First-principles data

compound, symmetry, system, method, remark, result, expt.
Ag₂ZnSiTe₄, "I4̄2m, #121", -, r2SCAN, -, lattice constant a 6.083 Å; lattice constant c 12.95 Å, -
AsTe2, P21, "neutral Te vacancy (site 1 of 4), 36-atom cell, As-rich", PBEsol+D3, doubtful: it includes the strain energy of another functional's geometry, energy of formation 1.46 eV, -
Y₂ScNiCu₂Al₃, "Amm2, #38", "Au_Cu center, 1 in every 8 substituted", HISS, -, electronic density of states near the Fermi level (within about 0.4 eV) 0.445 states/eV per atom, -
delafossite PdCoO2, R-3m, "Rh substituting for Co, 1 in 7", rMS-RPBEl, doubtful: it includes the strain energy of another functional's geometry, ΔE_sub 1.60 eV, -
CsAu₃S₂, "P3̄m1, #164", -, r2SCAN, -, lattice constant a 6.312 Å; lattice constant c 5.224 Å, "a = 6.192 Å (single crystal, single-crystal diffraction)"
Sr₂LaTaO₆, "P2₁/c, #14", "neutral Vac_O center (site 1 of 3), 40-atom supercell, referenced to the pure elements", SevenNet-l3i5 (machine-learned potential), -, energy of formation 6.78 eV, -
ordered W₀.₇₅Mo₀.₂₅, "C2/m, #12", "neutral Vac_W center (site 3 of 3), supercell size: 32 atoms", HSE03, -, electronic density of states near the Fermi level (within about 0.4 eV) 0.417 states/eV per atom, -
Au₃Cu₁₃, "Amm2, #38", "neutral Bᵢ center, 32-atom supercell, Au-rich conditions", HSE06, doubtful: it includes the strain energy of another functional's geometry, energy of formation 2.15 eV, -
IrCoPt, "I4mm, #107", "Ni_Ir center, 1 in every 18 substituted", SOGGA, doubtful, net μ_spin per cell 0.453 Bohr magnetons, -
PtNi₂(100) surface, "C2/m, #12", 3.9 Å thin film, HSE06, -, work function 4.32 eV, -
orthorhombic InS, "Pnnm, #58", -, PBEsol, -, lattice constant a 4.364 Å; lattice parameter b 10.70 Å; lattice constant c 3.949 Å, "a = 4.443, b = 10.642, c = 3.94 Å (diffraction, on the paper's own axes)"
ordered LiYI₂.₅Br₁.₅, "Cm, #8", -, r²SCAN+D3(BJ), -, cell volume per atom 34.3 A^3/atom, -
η-carbide Nb₃Cr₃C, -, "Mo_Nb center, 1 in every 12 substituted", BEEF-vdW, doubtful: it includes the strain energy of another functional's geometry, ΔE_sub 0.50 eV, -
Zr5Sb3As, P63/mcm, -, rev-vdW-DF2, -, electronic density of states near the Fermi level (within about 0.4 eV) 0.575 states/eV per atom, -
In₃Ga₄Sb₇, "P1, #1", -, HSE06, -, theoretical largest spacing between adjacent energy levels near the Fermi level 0.426 eV; theoretical occupied-unoccupied gap 0.426 eV, -
Nb2VSe4, C2/m, "(010) surface, 3.4 Å film", r2SCAN, not the ground state, magnetic moment per atom 0.43 μB/atom, -
Pt₇Pd, "Fm3̄m, #225", "Al_Pt center (next to 12 Pt), 1 in every 28 substituted", HSE06, -, electronic density of states near the Fermi level (within about 0.4 eV) 1.004 states/eV per atom, -
BaTeS₃, "Pnma, #62", "Sr_Ba center, 1 in every 8 substituted", MACE-MPA-0 (machine-learned potential), -, ΔE_sub 0.39 eV, -
Ba₆Au₂Al, "Fmmm, #69", -, HSE06, -, theoretical Eg 0.00 eV, -
Nb₅AlSn₂(101) surface, "I4/mcm, #140", 6.9 Å thin film, HSE06, -, theoretical Eg 0.00 eV, -
MgCd₂Zn₄O₇, "Cm, #8", "neutral Vac_Cd center (site 2 of 2), 42-atom supercell, referenced to the pure elements", PBEsol, -, energy of formation 3.18 eV, -
CaAu2Al, P63/mmc, -, SevenNet-0 (machine-learned potential), -, K0 66 GPa, -
ordered TiBr₀.₅Cl₁.₅I, "Pm, #6", -, r²SCAN+D3(BJ), doubtful: it includes the strain energy of another functional's geometry, enthalpy of formation -1.63 eV per atom, -
ordered Li₂BaAs₀.₅P₁.₅, "Amm2, #38", -, PBEsol, -, cell volume per atom 20.1 A^3/atom, -